DFT (PBEsol) run on TiNiGeV [Pmn2₁] finished: calculated band gap = 0.0 eV
DFT (PBE) run on WGe2 [I4/mmm], +1.5% shear strain between [100] and [001] finished: calculated band gap = 0.0 eV
GLLB-SC run on chalcopyrite AgGaSe₂ finished: calculated band gap = 1.0 eV; vs lab value: band gap = 1.77 eV (optical transmission edge)
DFT-LDA run on ScInN2 [C2/m], +1.5% biaxial strain in the (001) plane finished: calculated band gap = 1.7 eV
rSCAN run on NbMoCSi [P3m1] finished: calculated band gap = 0.0 eV
PBEsol+D3(BJ) run on GaAlSe₃ [C2/m], on the lattice of GaAlS3 finished: calculated band gap = 0.7 eV
DFT (PBE) run on GaAl₂P₃ [P3m1], on the lattice of InAl2P3 finished: calculated band gap = 1.5 eV
HSE06@PBE run on AlB₅P₆ [Cm] finished: calculated band gap = 1.7 eV